Benchmark for C2H3N3O5SZn2 (Pnma)

Volume: experiment: 10.74 Å³/atom (90 K, diffraction) | calculated: r²SCAN+rVV10 10.53 Å³/atom